First-principles data

| compound | symmetry | case | experiment | method | remark | result |
|---|---|---|---|---|---|---|
| As1 Se1 Ta1 | P4/nmm, #129 | - | - | HSE06 | - | density of states within about 0.2 eV of the Fermi level 0.437 states/eV per atom |
| mercurous iodide | I4/mmm, #139 | P = 1 GPa | HgI (I4/mmm) at ambient pressure: volume 34.92 Å³/atom (150 K, diffraction) | MACE-MPA-0+D3(BJ) (machine-learned potential) | - | volume 34.3 Å³ per atom |
| selenium | Cmcm, #63 | - | Se (P3221): smallest direct gap 1.95 eV (at an unstated temperature) | r²SCAN+rVV10 | - | calculated smallest direct gap 1.026 eV |
| Ir3 Mn1 | I4/mmm, #139 | spiral magnetic structure, 120° turn angle | - | HSE06 | - | net moment 0.00 μB per atom |
| P3 Sb1 Sn2 Zn2 | C2, #5 | - | - | MACE-MPA-0 (machine-learned potential) | - | energy of formation -0.14 eV per atom |
| As2 Cu1 O6 | P-1, #2 | - | - | WC | - | net moment 0.11 μB per atom |
| Hf3 N1 Sb1 | Pm-3m, #221 | - | - | TM | - | volume 17.4 Å³ per atom |
| Lu5 S1 Se4 | I4/mmm, #139 | - | - | WC | doubtful: it includes the strain energy of another functional's geometry | energy of formation -1.72 eV per atom |
| Hf2 S4 Se2 Sn1 | P3m1, #156 | - | - | TASK | - | mean electron mass 0.51 electron masses |
| Au1 Pd2 Te6 | P-31m, #162 | ordered P-31m structure with 67% unlike-atom pairs | - | HSE06 | - | calculated band gap 0.00 eV |
| Co2 Fe1 Ga2 Hf1 Ir2 | P-4m2, #115 | - | - | HISS | - | density of states within about 0.2 eV of the Fermi level 0.179 states/eV per atom; spin polarisation near the Fermi level 99.84 %; largest spin moment on one atom 3.422 μB |
| YScCu2O4 | P-3m1 | -3.6% biaxial strain in the (0001) plane | - | TASK | doubtful | hole mass (harmonic mean over directions) 1.571 m_e |
| CrB-type scandium monosilicide | - | +1% equibiaxial strain in (100) | unstrained ScSi (Cmcm): band gap 0 eV (metallic, no gap) | vdW-DF3-opt1 | - | calculated band gap 0.00 eV |
| Ga1 In2 Mg1 Sn2 | Ibam, #72 | - | - | PET-OMat-S (machine-learned potential) | - | volume 26.5 Å³ per atom |
| Nb1 Pt1 Ru2 | P4/mmm, #123 | - | - | HSE06 | doubtful: it includes the strain energy of another functional's geometry | energy of formation -0.55 eV per atom |
| Ag4 Sc5 Zn1 | P4/mmm, #123 | -1.5% uniaxial strain parallel to [110] | - | HSE06 | - | volume 19.8 Å³ per atom |
| Al1 La2 Se6 Ti1 | Fm-3m, #225 | - | - | AM05 | doubtful: it includes the strain energy of another functional's geometry | energy of formation -1.18 eV per atom |
| carbon dioxide | Cmce, #64 | P = 1 GPa | - | optB86b-vdW | - | lowest optical phonon at the zone centre (negative if imaginary) 77.54 cm⁻¹ |
| Ag3 Co6 Rh1 | P3m1, #156 | - | - | HSE06 | doubtful | energy of formation 0.07 eV per atom |
| Sc2Y2GaN5 | R-3m | - | - | optB88-vdW | - | energy of formation -1.68 eV per atom |
| CePd2In | Fm-3m | - | - | optPBE-vdW | doubtful: the cell is unstable against strain in DFT | shear modulus (Hill average) 7.07 GPa; Young's modulus (Hill average) 20.69 GPa; elastic constant C11 130.7 GPa; elastic constant C12 73.54 GPa; elastic constant C44 1.23 GPa; Poisson's ratio (Hill average) 0.463 |
| Al2 Fe1 Ta6 | P-62m, #189 | - | - | r2SCAN | - | volume 16.7 Å³ per atom |
| rhombohedral perovskite potassium niobate | - | -4.5% equibiaxial strain in (11-20) | unstrained KNbO3 (P4mm): volume 12.98 Å³/atom (diffraction) | SCAN+rVV10 | - | volume 12.1 Å³ per atom |
| body-centered cubic tin | - | P = 1.5 GPa | - | HSE06 | - | density of states within about 0.2 eV of the Fermi level 0.499 states/eV per atom; mean Fermi velocity 17.28 10⁵ m/s |
| Cl4 H2 Sn2 | P2_1/c, #14 | - | - | HSE06+D3(BJ) | - | volume 24.9 Å³ per atom |
| L12 ZrIr3 | - | P = 2 GPa | - | PET-OMAD-S (machine-learned potential) | - | longitudinal speed of sound in a polycrystal 5.102 km/s; transverse speed of sound in a polycrystal 2.895 km/s; elastic Debye temperature 387.9 K |
| Co3Ni | R-3m | -1.5% biaxial strain in the (0001) plane | - | AM05 | - | net moment 1.32 μB per atom |
| copper vanadium selenide | P-43m, #215 | relaxed from Cmm2 | - | r²SCAN-L | doubtful: it includes the strain energy of another functional's geometry | energy relative to the Imm2 structure -137.1 meV/atom |
| Ba1 O8 Se2 Tl2 | R-3m, #166 | - | - | SevenNet-0 (machine-learned potential) | - | energy of formation -1.27 eV per atom |
| hexagonal close-packed platinum | - | - | Pt (Fm-3m): volume 15.09 Å³/atom (diffraction) | r2SCAN | - | volume 15.5 Å³ per atom |
| Hg3 S4 Zn1 | Amm2, #38 | - | - | PBEsol | - | volume 23.8 Å³ per atom |
| S3 Se1 Sn5 Te1 | R3m, #160 | - | - | PBEsol | - | volume 25.5 Å³ per atom |